rigid-ion Morse (force field) gives Zn5MgO6 [P3m1] (+2% (0001) biaxial strain, out-of-plane dimension fixed) an energy relative to the unstrained cell of 9.370 meV/atom and a mean in-plane stress, positive in tension of 6.105 GPa. DFT-r2SCAN predicts that V2FeCrO8 [C2/m] has a magnetic moment of 0.17 μB/atom. rSCAN gives Mo3WS8 [P-6m2] (remark: doubtful) an electron effective mass of 0.71 m_e. GW (G₀W₀@PBE) predicts that 1T-SnSe2 [P-3m1] has a computed band gap of 0.78 eV. When it is measured, the band gap is 1.0 eV (n-type). DFT-r2SCAN gives B3SbAs2 [Imm2] a density of 5.571 g/cm³, a mean distance to the nearest neighbour of 2.099 Å, a lattice constant a of 3.494 Å, a lattice constant b of 10.48 Å, a lattice constant c of 4.949 Å and a mean distance from the Sb site to its 4 nearest neighbours of 2.248 Å. DFT-HSE06 gives MnPS3 [C2/m] (+0.8% biaxial strain in the (001) plane) a computed band gap of 2.78 eV. Measurements on unstrained MnPS3 (layered MPS3 structure, C2/m) find a band gap of 2.94 eV (5 K, optical). DFT-r2SCAN predicts that Cr2YCsO6 [P4/mmm] has a density of states at the Fermi level of 0.181 states/eV per atom, a spin polarisation near the Fermi level of 100 % and a largest spin moment on one atom of 1.769 μB. rigid-ion Morse (force field) gives ZrSnSi2O8 [Pm] a lowest optical phonon at the zone centre (negative if imaginary) of -241.0 cm⁻¹. DFT-PBEsol predicts that AuAgK4P2 [Cm] has a volume of 27.2 Å³/atom. DFT-r2SCAN predicts that CuSbZr2O6 [P4/mmm] has a computed smallest direct gap of 0.961 eV. DFT-PBEsol predicts that NbTi2N3 [P-3m1] has a formation energy of -1.68 eV/atom. DFT (LDA) gives MoTiH [Amm2] a computed band gap of 0.00 eV. DFT-PBE predicts that ScGaN2 [Cm] (in the GaAlN2 lattice) has a computed smallest direct gap of 3.457 eV. LAK gives SnSi4CGe4 [R3m] (at 6 gigapascals) a computed band gap of 0.00 eV. rev-vdW-DF2 gives Tl2Co3CrSe4 [P-4m2] (remark: doubtful) a volume of 20.2 Å³/atom. GFN1-xTB (tight binding) predicts that NiCoSi4 [R-3m] (+1% isotropic strain within the (10-10) plane) has a volume of 14.3 Å³/atom.